Simulation summary

Task: estimate the DFT (r2SCAN) result for W3Ru3Cd in P4/nmm (remark: the magnetic order is undecided).
Answer: net magnetization 0.1 μB per atom

Task: estimate the r2SCAN+U result for cobalt hafnium oxide (CoHf₂O₅) in Cmcm.
Answer: formation energy from the elements -3.2 eV per atom

Task: estimate the DFT (r2SCAN) result for the Zr-Mo-Ga compound ZrMoGa₃ in Cc (spin polarization neglected).
Answer: crystal density 8.08 g cm⁻³, cohesive energy per atom 4.30 eV per atom and DOS at the Fermi level 0.513 per eV per atom

Q: What does r2SCAN+U give for indium titanium oxide (InTiO₃) in P3̄1m?
A: The crystal density is 4.48 g cm⁻³.

Q: What does DFT (r2SCAN) give for barium calcium tin antimonide (BaCaSn₂Sb₄) in P4/mcc?
A: The crystal density is 5.90 g cm⁻³, the decomposition energy (negative if stable) is 51 meV atom⁻¹, the cohesive energy per atom is 3.18 eV per atom and the DOS at the Fermi level is 0.15 per eV per atom.

Task: estimate the r2SCAN+rVV10 result for BiPt₂KFr₃Sb₃ in P2₁/m.
Answer: formation energy from the elements -0.5 eV per atom

Q: What does r2SCAN+U give for MnOF in P4̄2₁m?
A: The formation energy from the elements is -2.3 eV per atom.

Q: What does r2SCAN+rVV10 give for copper cobalt gold selenide (CuCoAuSe₃) in Pm (remark: the magnetic order is undecided)?
A: The net magnetization is 0.1 μB per atom.

Q: What does DFT (r2SCAN) give for GaGe₁₄Bi in F4̄3m?
A: The net magnetization is 0.0 μB per atom.

Q: What does G0W0 from HSE06 with spin-orbit coupling give for nevskite (bismuth monoselenide)?
A: The classification margin from one-shot GW is 1.12 eV.

Q: What does r2SCAN+U give for Bi2Mn3O9 in I23?
A: The largest local moment is 2.61 μB, the saturation magnetisation μ_0M_s is 0.61 T and the energy gain of the FM state over the most stable alternative spin configuration is 10 meV per magnetic atom.

Task: estimate the DFT (r2SCAN) result for the Th-Mn-Co compound Th₂Mn₃Co in P6₃/mmc.
Answer: energy gain ΔE of the spin-spiral (SS) state vs. the lowest collinear state 0.0 meV per magnetic atom, twist rate of the spin spiral 0 ° per nm and departure from collinearity between the closest mutually rotated neighbouring moments in the spiral 0.00 deg

Task: estimate the HSE06+D3 result for manganese sulfide (Mn₅S₈) in F4̄3m.
Answer: crystal density 3.63 g cm⁻³ and decomposition energy (negative if stable) 295 meV atom⁻¹

Task: estimate the DFT (r2SCAN) result for V₂NbC₂Se₂ in P3̄m1.
Answer: computed band gap 0.0 eV

Q: What does r2SCAN+rVV10 give for aluminum tin oxide (AlSnO₂) in P3̄?
A: The net magnetization is 0.0 μB per atom.

Task: estimate the r2SCAN+rVV10 result for WNi3P4 in P-1.
Answer: crystal density 7.64 g cm⁻³, decomposition energy (negative if stable) 136 meV atom⁻¹, cohesive energy per atom 5.04 eV per atom and DOS at the Fermi level 0.43 per eV per atom

Task: estimate the DFT (r2SCAN) result for the Co-Ni-Pd compound Co₃Ni₄Pd in R3̄m.
Answer: largest local moment 2.00 μB, saturation magnetisation μ_0M_s 1.15 T, magnitude of the spin polarization at the Fermi level 69 % and energy gain of the FM state over the most stable alternative spin configuration 93 meV per magnetic atom

Q: What does DFT (PBEsol) give for the (022̄1) surface of rhenium silicide (Re₃Si) in R3̄c?
A: The surface energy γ is 2.5 J m⁻².

Task: estimate the DFT (r2SCAN) result for zinc vanadium nitride (Zn₃V₂N₅) in Cmc2₁.
Answer: largest local moment 0.56 μB, saturation magnetisation μ_0M_s 0.00 T and energy gain of the FM state over the most stable alternative spin configuration -7 meV per magnetic atom

Task: estimate the DFT (r2SCAN) result for the V-Co-Be compound VCo₃Be₂ in Cmcm.
Answer: crystal density 7.12 g cm⁻³, decomposition energy (negative if stable) 34 meV atom⁻¹, cohesive energy per atom 4.63 eV per atom and DOS at the Fermi level 0.11 per eV per atom

Task: estimate the DFT (r2SCAN) result for TiCa₃OS₄ in P1.
Answer: computed band gap 0.7 eV

Q: What does r2SCAN+rVV10 give for hexagonal NiSe in P63/mmc?
A: The largest local moment is 1.11 μB, the saturation magnetisation μ_0M_s is 0.00 T and the energy gain of the FM state over the most stable alternative spin configuration is -161 meV per magnetic atom.

Task: estimate the r2SCAN+rVV10 result for wurtzite MgO in P63mc.
Answer: V/N 12 Å³/atom
When MgO (Fm-3m) is measured, the volume is 9.34 Å³/atom (diffraction).

Q: What does r2SCAN+rVV10 give for Bi2PoTe2 in R-3m?
A: The net magnetization is 0.0 μB per atom.

Q: What does a fit to the RPA's screening (on r2SCAN's bands) give for AlPO4 in P-43m?
A: The inverse screening length μ is 1.52 Å⁻¹.

Q: What does DFT (r2SCAN) give for strontium titanium trioxide in C2/c?
A: The crystal density is 3.86 g cm⁻³ and the cohesive energy per atom is 6.34 eV per atom.
Experiment gives SrTiO3 (Pm-3m) a density of 5.13 g/cm³ (synthetic).

Q: What does r2SCAN+U give for potassium nickel oxide (KNi₂O₄) in P2₁/m?
A: The shear modulus of elasticity is 33 GPa and the elastic modulus is 88 GPa.

Q: What does DFT (r2SCAN) give for InHf3N5 in Cmcm?
A: The crystal density is 10.97 g cm⁻³, the decomposition energy (negative if stable) is 93 meV atom⁻¹ and the cohesive energy per atom is 6.43 eV per atom.

Task: estimate the DFT (r2SCAN) result for indium thorium molybdenum nitride (InThMo₂N₅) in Pm.
Answer: net magnetization 0.0 μB per atom

Q: What does DFT (PBEsol) give for the (001) surface of alpha-MoSi2 in I4/mmm?
A: The surface energy γ is 2.6 J m⁻².

Q: What does DFT (r2SCAN) give for yttrium iron boride (YFe₄B) in P6/mmm?
A: The largest local moment is 2.80 μB, the saturation magnetisation μ_0M_s is 1.24 T, the magnitude of the spin polarization at the Fermi level is 6 % and the energy gain of the FM state over the most stable alternative spin configuration is 24 meV per magnetic atom.

Q: What does DFT (r2SCAN) give for ruthenium oxide (Ru₃O₄) in P1̄?
A: The formation energy from the elements is -0.9 eV per atom.